Simulation summary

optB88-vdW run on Nowotny chimney-ladder Mn15Si26 finished: Mn spin moment = 0.12 μ_B
r2SCAN+D3 run on CrB-type ZrPd finished: formation energy = -0.7 eV/atom; vs lab value: ZrPd (Cm): formation enthalpy = -122.6 kJ/mol, or -0.6353 eV/atom (high-temperature mixing calorimetry at 1400 K)
G₀W₀@r2SCAN run on wurtzite CdS, after r2SCAN+rVV10 structural relaxation finished: calculated direct gap Eg^dir = 2.48 eV; vs lab value: band gap = 2.42 eV
BEEF-vdW run on Lu-Co compound LuCo3 (space group No. 166) finished: lattice parameter a = 4.968 Å, c-axis lattice parameter = 24.157 Å; vs lab value: a = 4.955, c = 24.101 Å (PuNi3 type, X-ray diffraction)
rev-vdW-DF2 run on Heusler Ni2NbAl finished: lattice parameter a = 5.964 Å; vs lab value: a = 5.97 Å
rev-vdW-DF2 run on W (space group No. 229) finished: bulk modulus = 316 GPa; vs lab value: bulk modulus = 311 GPa (bcc)
B3LYP run on BaIn2O4 (space group P21/c) finished: lattice parameter a = 10.545 Å, lattice parameter b = 5.905 Å, c-axis lattice parameter = 14.677 Å, β angle = 110.44 deg
vdW-DF3-opt2 run on claudetite (As2O3) finished: calculated direct gap Eg^dir = 3.86 eV; vs lab value: band gap = 4.0 eV (monoclinic)